Computed values

LaPtAs (I41md) was studied in WC, where its electronic DOS in a window of about ±0.2 eV centered on the Fermi energy equals 0.482 states/eV per atom.
In experiments on undoped YTaO4 (C2/c), the band gap is 5.0 eV (transmittance). Within DD-RSH-CAM, the point defect Al_Ta in M-YTaO4 (No. 15) (site fraction 1/4) (remark: doubtful) is found to have a calculated widest gap in the density of states around EF of 3.963 eV.
AgGa3Al (No. 186) was studied in SG4 (remark: doubtful: it includes the strain energy of another functional's geometry), where its enthalpy of formation equals -0.03 eV atom⁻¹.
The neutral point defect V_Ge (site 2 of 4) in SnGe4S2Se3 (No. 160) (40-atom host supercell) was studied in GGA-PBEsol, where its calculated energy separation between the highest filled and lowest empty states equals 0.000 eV.